Calculated properties

Calculations on monoclinic GeSi2N4 [P21/m] with PET-OMat-S (machine-learned potential) yield a formation energy of -0.80 eV per atom.
Calculations on tetragonal Mg4CGe [P4/mmm] with PBE (remark: without LO-TO splitting) yield a highest zone-center phonon frequency of 392 cm⁻¹.
Calculations on trigonal Cd3S2Se [P3m1] (under biaxial strain of -3% in the (0001) plane, other dimensions fixed) with PET-MAD-S 1.6+D3(BJ) (machine-learned potential) yield an energy relative to the unstrained cell of 19.76 meV/atom and a mean in-plane stress, positive in tension of -4.320 GPa.
Calculations on GaAl2PAs2 [Imm2] with PBE yield a volume of 22.6 Å³ per atom.
Calculations on triclinic CuMnO2 [P-1] ((001) biaxial strain, ε = +1.5%) with PBEsol yield a longest distance from Mn to its first shell of neighbours of 1.935 Å and a strain normal to the (001) plane of -0.842 %.
Calculations on Zr2Ti2Hf3Si5 [C2] with r²SCAN yield a volume of 17.6 Å³ per atom.
Calculations on tetragonal PbTiO3 (lead(II) titanate) [I4/mcm] with r²SCAN yield a mean electronic relative permittivity of 7.593 and a long-wavelength refractive index (mean over directions) of 2.756. When PbTiO3 (P4mm) is measured, the electronic permittivity is 7 (300 K) and the refractive index is 2.6977 (at 589 nm).
Calculations on tetragonal ordered CdS0.5Te0.5 [P-4m2] with PET-OMat-S (machine-learned potential) yield an elastic constant C44 of 19.95 GPa, a Poisson's ratio (Hill average) of 0.344, a longitudinal speed of sound in a polycrystal of 3.490 km/s, a transverse speed of sound in a polycrystal of 1.704 km/s and an elastic Debye temperature of 181.4 K.
With LDA, we obtain for zinc-blende aluminium antimonide a volume of 28.5 Å³ per atom. Experiment gives AlSb (F-43m) a volume of 28.86 Å³/atom (diffraction).
Calculations on tetragonal MoReB2 [I41md] with MACE-MPA-0 (machine-learned potential) yield a lowest optical phonon at the zone centre (negative if imaginary) of 90.10 cm⁻¹.
With rev-vdW-DF2, we obtain for hexagonal TaMoSe4 [P-6m2] a volume of 21.3 Å³ per atom.
Calculations on tetragonal BaSr2Sn3O9 [P4/mmm] with HSEsol yield a calculated band gap of 2.29 eV.
Calculations on tetragonal ordered Hf0.4Ti0.6N [I4/mmm] with PBEsol yield a volume of 10.3 Å³ per atom.
With r2SCANh, we obtain for InGa4AlN6 [P3m1] a calculated smallest direct gap of 1.929 eV.
Calculations on cubic CuAg2Sn [Fm-3m] with LDA yield a density of states within about 0.2 eV of the Fermi level of 0.207 states/eV per atom and a mean Fermi velocity of 12.24 10⁵ m/s.
With PBE, we obtain for Hf4CoCu [C2/m] (-0.75% uniaxial strain along [010]) a net magnetic moment of 0.12 μB per atom.